compound & space group & system & functional & remark & highest Γ-point phonon frequency [cm^-1] & experimental value \\
\hline
Sn$_2$Cu$_3$In$_3$ & Pmm2 & - & MACE-MPA-0 (machine-learned potential) & without LO-TO splitting & 181 & - \\
zirconium titanate & I$\bar{4}$m2 & +2% biaxial strain in the (001) plane & DFT (r2SCAN) & without LO-TO splitting & 620 & unstrained ZrTiO4 (zirconium titanate, Zr/Ti disordered, Pbcn): highest zone-centre phonon = 790 cm⁻¹ (powder, Raman spectroscopy) \\
KCuTiN₂ & P4̄m2, tetragonal & - & DFT-LDA & without LO-TO splitting & 560 & - \\
ZnPbNCl & P3m1 & - & PET-OMat-S+D3(BJ) (machine-learned potential) & without LO-TO splitting & 701 & - \\
Ta$_2$HfSi$_6$ & C222 & - & PET-OMat-S (machine-learned potential) & without LO-TO splitting & 386 & - \\
α-W2C & P-3m1 & -1.6% biaxial strain in the (0001) plane & DFT (PBEsol) & without LO-TO splitting & 669 & - \\
Ni$_5$PtFeMn & Pmmm & - & MACE-MPA-0 (machine-learned potential) & without LO-TO splitting & 277 & - \\
Hf$_2$S$_3$Se & - & ultrathin sheet & DFT (r2SCAN) & without LO-TO splitting & 324 & - \\
Y3C2Br & P-3m1 & -1.5% biaxial strain in the (0001) plane & PET-OMat-S (machine-learned potential) & without LO-TO splitting & 528 & - \\
MgSiN2 & R3m & - & PET-MAD-S 1.6 (machine-learned potential) & without LO-TO splitting & 1070 & MgSiN2 (wurtzite-derived orthorhombic, Pna21): highest zone-centre phonon = 1026 cm⁻¹ (powder, Raman) \\
γ-TiAl & P4/mmm & -2.4% biaxial strain in the (100) plane & MEAM (force field) & without LO-TO splitting & 405 & - \\
Ni$_2$PCl & P$\bar{4}$m2 & +3% biaxial strain in the (001) plane, other dimensions held & MACE-MPA-0 (machine-learned potential) & without LO-TO splitting & 359 & - \\
Ba$_2$NaTlI$_6$ & P4/mmm & - & PET-MAD-S 1.6 (machine-learned potential) & without LO-TO splitting & 136 & - \\
wurtzite gallium(III) nitride & - & -2% biaxial strain in the (0001) plane & Stillinger-Weber (force field) & without LO-TO splitting & 888 & unstrained GaN (P63mc): highest zone-centre phonon = 692 cm⁻¹ (300 K, inelastic x-ray scattering) \\
delafossite silver aluminum oxide & R$\bar{3}$m & - & DFT (PBE) & without LO-TO splitting & 670 & highest zone-centre phonon = 711 cm⁻¹ (3-layer polytype, powder, Raman) \\
Ni$_3$Co$_3$FeMn & R$\bar{3}$m & - & SevenNet-0 (machine-learned potential) & without LO-TO splitting & 256 & - \\
InSc$_3$N$_4$ & Pm$\bar{3}$m & - & MACE-MPA-0 (machine-learned potential) & without LO-TO splitting & 492 & - \\
AlTlH$_4$ & I$\bar{4}$m2 & - & MACE-MPA-0 (machine-learned potential) & without LO-TO splitting & 1693 & - \\
Al$_4$InP$_5$ & R3m & - & GFN1-xTB (tight binding) & without LO-TO splitting & 410 & - \\
MoW$_3$Se$_6$Te$_2$ & Pm & - & SevenNet-l3i5+D3(BJ) (machine-learned potential) & without LO-TO splitting & 315 & - \\
Hf$_3$Si$_3$N$_8$ & P$\bar{6}$ & - & PET-OMat-S+D3(BJ) (machine-learned potential) & without LO-TO splitting & 958 & - \\
LiNa$_3$I$_4$ & P$\bar{4}$3m & - & PW91 & without LO-TO splitting & 248 & - \\
ZrSeTe & - & ultrathin sheet, on the lattice of MoSeTe & PET-OMAD-S (machine-learned potential) & without LO-TO splitting & 290 & - \\
Sc$_2$Bi$_2$Se$_3$Te$_3$ & Cm & - & PET-OMat-S+D3(BJ) (machine-learned potential) & without LO-TO splitting & 252 & - \\